DFT results

NaMgAs (P4/nmm); GGA-PBEsol (remark: without LO-TO splitting); ω_max(Γ): 310 cm-1
rock-salt MgS (Fm-3m), +1% biaxial strain in the (001) plane; PBE+D3(BJ); electron band mass: 0.34 m_0
aluminium arsenide (AlAs); GGA-PBEsol; crystal density: 3.684 g/cm³; average nearest-neighbor distance ⟨dNN⟩: 2.462 Å; unit-cell parameter a: 5.685 Å; average distance d_avg from As to the 4 nearest atoms: 2.462 Å [measured: density = 3.76 g/cm³ (cubic, 300 K), a = 5.662 Å (cubic)]
rock-salt NaF (Fm-3m), +1% uniaxial strain along [111]; r²SCAN+D3(BJ); ΔE vs. the undeformed cell: 0.265 meV per atom; σ (uniaxial, tension positive): 0.671 GPa
nickel monoaluminide (NiAl) (R-3m); EAM (force field) (remark: doubtful: it relaxed to a cell whose proportions differ from the given one's by over 8%); mean atomic volume: 14 Å³/atom [measured: NiAl (Pm-3m): volume = 11.96 Å³/atom (diffraction)]
LaRhSi3 (I4mm); r²SCAN; density of states within about 0.2 eV of the Fermi energy: 0.335 states/eV per atom; orientationally averaged unscreened plasma frequency: 4.235 eV; unscreened plasma energy in the basal plane: 4.354 eV; c-axis Drude plasma frequency: 3.985 eV; direction-averaged ρλ: 17.11 10⁻¹⁶ Ω m²; in-plane ρ0 × λ (⊥ c): 16.58 10⁻¹⁶ Ω m²
HfAlCN (P3m1); GGA-PBEsol; lowest zone-center optical phonon frequency (negative if imaginary): 88.91 cm-1
MgZnSe2 (P3m1), -0.5% biaxial strain in the (0001) plane; SevenNet-l3i5 (machine-learned potential); ΔE vs. the undeformed cell: 0.341 meV per atom; average in-plane stress (tensile positive): -0.429 GPa
Li2PdO2 (Immm), -1.5% uniaxial strain along [010]; PBE0@PBE; calculated E_gap: 3.8 eV
D022 vanadium trialuminide (I4/mmm), -1.6% uniaxial strain along [110]; r²SCAN; Fermi velocity averaged over the Fermi surface: 2.272 10⁵ m/s; ΔE vs. the undeformed cell: 3.776 meV per atom; σ (uniaxial, tension positive): -5.362 GPa
HfTi3Ni4Sn4 (P-43m); GGA-PBEsol; electron band mass: 0.67 m_0
thallium bismuth diselenide (TlBiSe2) (I4/mcm); PET-OMAD-S (machine-learned potential); lowest zone-center optical phonon frequency (negative if imaginary): 19.92 cm-1